Calculated properties

1. 1T-SnSe2, sheet, 4-layer stack: HSE03 IP 6.26 eV
2. PbIn4Te3 [I4/mcm], bromine-on-tellurium substitution (Br_Te) (10-fold site), with 16.7% bromine: optB88-vdW calculated HOMO-LUMO gap 0.000 eV
3. PtSeTe(11-20) surface [P3m1], 5.9-Å-thick slab: PBEsol workfunction 5.09 eV
4. ordered Si0.375Ge0.625 [P-43m]: PBEsol (remark: doubtful) mixing enthalpy (reference states: Ge and Si, both in space group Fd-3m) 20.66 meV atom⁻¹
5. InCdBa3Sb4 [Cm]: PBE formation energy -0.75 eV atom⁻¹
6. rock-salt SrSe [Fm-3m]: PET-OMAD-S+D3(BJ) (machine-learned potential) longitudinal acoustic velocity (polycrystalline average) 4.356 km s⁻¹, transverse sound velocity vt of the polycrystalline aggregate 2.463 km s⁻¹, ΘD (elastic) 266.9 K
7. Al3GaIn2Sb6 [Cm]: r2SCAN formation energy -0.24 eV atom⁻¹
8. TaLaBa2O6 [R-3], hafnium-on-tantalum substitution (Hf_Ta), substituted fraction x = 1/4: r2SCAN (remark: doubtful) net spin magnetic moment per cell 0.000 μ_B, largest atomic spin magnetic moment 0.000 μ_B
9. Hf4Al2CN [P-3m1], neutral C-on-N antisite, 32-atom cell, from the pure elements: PBE defect formation enthalpy ΔHf 1.23 eV
10. ferrite (Fe), (111) surface plane, 6.6-Å-thick slab: PBEsol calculated band-gap energy 0.00 eV; vs measured: bulk Fe (Im-3m): band gap = 0 eV (a metal, no gap)
11. brucite-type H2ZnO2, sheet, 4-layer stack: PET-MAD-S 1.6+D3(BJ) (machine-learned potential) cleaving energy 0.62 J/m²
12. Al2Ga3InP6 [P1], neutral vacancy on the aluminum sublattice (V_Al) (site 2 of 2), 24-atom cell, chemical potentials of the pure elements: PBEsol+D3 (remark: doubtful: it includes the strain energy of another functional's geometry) defect formation enthalpy ΔHf 4.72 eV